CsAuBr3 perovskite (I4/mmm): calculated and measured properties

Lattice constant a. Calculations give 7.935 Å with PBE. In the lab it is 7.787 Å (tetragonal distorted perovskite, single crystal, 298 K, single-crystal X-ray diffraction) and 7.759 Å (tetragonal distorted perovskite, powder X-ray diffraction).

Band gap. Calculations give 0.77 eV with revTPSS, 1.16 eV with HSE06@PBE, 0.66 eV with PBE+D3(BJ), 0.00 eV with PBEsol, 0.77 eV with PBE, 0.71 eV with r2SCAN and 2.21 eV with PBE0. Experiment gives 1.6 eV (optical gap, distorted perovskite, optical reflectivity).

Lattice constant c. Calculations give 11.81 Å with PBE. In the lab it is 11.308 Å (tetragonal distorted perovskite, powder X-ray diffraction).